Calculated properties

Crystal & Symmetry & Case & Theory & Remark & Highest optical phonon frequency at Γ [cm-1] & experimental value \\
\hline
NbW2 & Fmmm & - & PBEsol & without LO-TO splitting & 225 & - \\
ordered Mg0.25Cd0.5Zn0.25S & P3m1 & - & SevenNet-0+D3(BJ) (machine-learned potential) & without LO-TO splitting & 346 & - \\
ordered Hg0.5Zn0.5S0.5Se0.5 & R3m & - & PET-OMAD-S (machine-learned potential) & without LO-TO splitting & 270 & - \\
ordered Ba0.5Sr0.5Mg2Bi2 & P-3m1 & - & PET-MAD-S 1.6 (machine-learned potential) & without LO-TO splitting & 243 & - \\
anatase HfO2 & I41/amd & +1% equibiaxial strain in (001) & MACE-MPA-0+D3(BJ) (machine-learned potential) & without LO-TO splitting & 557 & unstrained HfO2 (P21/c): highest zone-centre phonon 773 cm⁻¹ (Raman scattering) \\
anatase-type SnO2 & - & - & PBE & without LO-TO splitting & 683 & SnO2 (rutile, P42/mnm): highest zone-centre phonon 779.2 cm⁻¹ (powder, Raman) \\
PbGe & F-43m & - & CHGNet 0.3.0 (machine-learned potential) & without LO-TO splitting & 162 & - \\
hexagonal WC & P-6m2 & - & PBEsol & without LO-TO splitting & 623 & - \\
Al2AsSb & R3m & +6.75% shear strain between [1-100] and [0001] & PBE & without LO-TO splitting & 345 & - \\
PbMgLi2 & Fm-3m & - & LDA & without LO-TO splitting & 343 & - \\
TlPbI3 & Cmcm & - & r2SCAN & without LO-TO splitting & 105 & - \\
ordered MgSn0.5Ge0.5O3 & R3 & - & rigid-ion Morse (force field) & without LO-TO splitting & 847 & - \\
ordered Cd0.5Hg0.5Te & P3m1 & - & PBE & without LO-TO splitting & 133 & - \\
GaIn3Sc3N7 & R3m & - & PET-OMAD-S (machine-learned potential) & without LO-TO splitting & 636 & - \\
Sn2CuAg5 & Pmm2 & - & PET-OMAD-S (machine-learned potential) & without LO-TO splitting & 169 & - \\
SiTe2 & P-3m1 & - & vdW-DF-C09 & without LO-TO splitting & 301 & - \\
ordered W0.5Mo0.5Co3 & P-6m2 & - & MACE-MPA-0 (machine-learned potential) & without LO-TO splitting & 251 & - \\
1T-TiSe2 & P-3m1 & - & PBE+D3(BJ) & without LO-TO splitting & 312 & - \\
CuK4P2 & R-3m & - & PET-OMat-S (machine-learned potential) & without LO-TO splitting & 393 & - \\
Sc5YN6 & Pmmm & - & MACE-MPA-0 (machine-learned potential) & without LO-TO splitting & 631 & - \\
AlIn2Y2N5 & R-3m & - & MACE-MPA-0+D3(BJ) (machine-learned potential) & without LO-TO splitting & 597 & - \\
rock salt YSe & - & -1.2% equibiaxial strain in (001) & PBEsol & without LO-TO splitting & 228 & - \\
NbW2CN2 & P-6m2 & - & PBEsol & without LO-TO splitting & 702 & - \\
zinc blende TiC & - & - & PBEsol & without LO-TO splitting & 563 & - \\
B2NP & P3m1 & -0.5% uniaxial deformation along [1-100] & GFN1-xTB (tight binding) & without LO-TO splitting & 940 & - \\
WC-type MoP & - & -3% uniaxial deformation along [11-20] & PBEsol & without LO-TO splitting & 420 & unstrained MoP (P-6m2): highest zone-centre phonon 409 cm⁻¹ (single crystal, Raman at room temperature) \\
Mg4As2Se & P-6m2 & - & PBEsol & without LO-TO splitting & 427 & - \\
GaIr2Sb & P-6m2 & - & PET-MAD-S 1.6 (machine-learned potential) & without LO-TO splitting & 189 & - \\
2H-AlP & - & - & RPBE+D3 & without LO-TO splitting & 433 & - \\
ordered Cd0.5Zn0.5S0.5Se0.5 & P3m1 & - & PET-OMAD-S (machine-learned potential) & without LO-TO splitting & 326 & - \\
Nb2MoZrHfN5 & Imm2 & - & SevenNet-l3i5 (machine-learned potential) & without LO-TO splitting & 526 & - \\
VSi2C2Sn & P3m1 & - & PET-OMat-S (machine-learned potential) & without LO-TO splitting & 796 & - \\